We ran PBEsol on Ni9Al2Ge (P4/mmm, no. 123) (ε_biax = +2.25% in the (100) plane) and found that its maximum local spin moment is 0.212 μ_B and its energy relative to the unstrained structure is 7.410 meV per atom. In the lab, CrS (C2/c) shows an ordered moment of 3.4 μB (for Cr, 77 K). When CrS (P6_3/mmc, no. 194) is calculated with HSE06 (remark: not the ground state), the maximum local spin moment is 3.171 μ_B. We ran PBE+U on K4V2O5 (C2/c, no. 15) and found that its maximum local spin moment is 1.790 μ_B. We ran PBE on YNiSn (Pnma) and found that its maximum local spin moment is 0.000 μ_B. We ran PBE+U on Eu3Ir4Ge4 (I-43m, no. 217) and found that its maximum local spin moment is 6.730 μ_B. We ran PBEsol on MgNi3O4 (R-3m) (-1.2% biaxial strain in the (11-20) plane) and found that its maximum local spin moment is 1.242 μ_B, its energy relative to the unstrained structure is 2.847 meV per atom and its average in-plane normal stress (+ tensile, − compressive) is -4.264 GPa. When Cs3CoGe2O7 (C2/c) is calculated with r²SCAN, the maximum local spin moment is 2.970 μ_B. When BiFeO3 (rhombohedrally distorted perovskite, R3c) is measured, the ordered moment is 4.11 μB (single crystal, for Fe). When super-tetragonal BiFeO3 is calculated with PBE (remark: not the ground state), the maximum local spin moment is 3.520 μ_B. When a sheet of Cr2IBr5 is calculated with PBE, the maximum local spin moment is 2.746 μ_B. When HfVO4 (P-4m2, no. 115) is calculated with PBE, the maximum local spin moment is 1.047 μ_B. Experiment gives Er2Si2O7 (C2/m) an ordered moment of 6.61 μB (for Er, at 0.32 K, by neutron diffraction, on a powder). When Er2Si2O7 (C2/m) is calculated with PBEsol, the maximum local spin moment is 2.882 μ_B. When LuCoGe3 (Cmmm, no. 65) is calculated with PBE, the maximum local spin moment is 0.000 μ_B. We ran PBE+U on Fe3NiP4O16 (Pm) and found that its maximum local spin moment is 4.340 μ_B. We ran r²SCAN on Ni2PO5 (I4_1/amd, no. 141) and found that its maximum local spin moment is 1.390 μ_B. In experiments on MnPS1.5Se1.5 (alloy, layered rhombohedral, MnPSe3 type, R-3), the ordered moment is 4.37 μB (for Mn, 15 K, neutron magnetic PDF). When Mn2P2S3Se3 (R3, no. 146) is calculated with LDA, the maximum local spin moment is 4.027 μ_B. When Hf3VO8 (P-4m2, no. 115) is calculated with PBEsol, the maximum local spin moment is 1.044 μ_B. We ran HSE06 on W2TiVO8 (Immm) (remark: not the ground state) and found that its maximum local spin moment is 1.508 μ_B. When CoRh2O4 (cubic spinel, Fd-3m) at ambient pressure is measured, the ordered moment is 3.11 μB (for Co, 4 K, neutron powder diffraction). We ran RPBE+U on CoRh2O4 (Fd-3m, no. 227) (at 2 GPa) and found that its maximum local spin moment is 2.736 μ_B. In experiments on Eu2SiO4 (P21/c), the ordered moment is 6.45 μB (for Eu, saturation magnetization per Eu ion). When monoclinic Eu2SiO4 is calculated with PBE+U, the maximum local spin moment is 6.740 μ_B. We ran PBE on Lu2CoGe4 (Cmcm, no. 63) and found that its maximum local spin moment is 0.000 μ_B. When unstrained MnBr2 (trigonal, P-3m1) is measured, the ordered moment is 5 μB (for Mn, 1.35 K). We ran LDA (VWN) on MnBr2 (C2/m) (+4.5% shear strain between [010] and [001]) and found that its maximum local spin moment is 4.370 μ_B. We ran r²SCAN on AgCrVO5 (Pmn2_1, no. 31) and found that its maximum local spin moment is 2.010 μ_B. Measurements on unstrained MnO2 (P42/mnm) find an ordered moment of 2.34 μB (for Mn). When R-MnO2 (ε_biax = +3% in the (001) plane) is calculated with r²SCAN, the maximum local spin moment is 2.829 μ_B. We ran PBE+U on GdIr4C4 (P4_2/n, no. 86) and found that its maximum local spin moment is 6.880 μ_B. When cubic CaVO3 (Pm-3m, no. 221) (at 9 GPa) is calculated with PBE (remark: doubtful), the maximum local spin moment is 0.299 μ_B. We ran LDA+U on colquiriite-type LiCaVF6 (P-31c, no. 163) and found that its maximum local spin moment is 1.808 μ_B. We ran PBE+U on BaSr2Cr2O7 (I4/mmm, no. 139) and found that its maximum local spin moment is 2.270 μ_B. When Ni4TiSiO8 (F-43m, no. 216) (under uniaxial strain of +1.6% in the [001] direction) is calculated with r²SCAN, the maximum local spin moment is 1.633 μ_B, the energy relative to the unstrained structure is 1.688 meV per atom and the tension-positive uniaxial stress is 3.435 GPa. When Cr2Ni3Zn (P4/mmm, no. 123) is calculated with PBE (remark: doubtful), the maximum local spin moment is 0.000 μ_B. Measurements on unstrained NaNiO2 (monoclinic Jahn-Teller distorted layered structure, C2/m) find an ordered moment of 1 μB (powder, for Ni, neutron diffraction). We ran PBE+U on NaNiO2 (P-1) (on the lattice of NaMnO2) and found that its maximum local spin moment is 1.118 μ_B. When Mn3TeO6 (R-3) (-0.75% biaxial strain in the (11-20) plane) is calculated with PBEsol (remark: not the ground state), the maximum local spin moment is 4.434 μ_B, the energy relative to the unstrained structure is 0.886 meV per atom and the average in-plane normal stress (+ tensile, − compressive) is -1.368 GPa. We ran r²SCAN on Li10Mn3F16 (R-3m, no. 166) and found that its maximum local spin moment is 4.580 μ_B.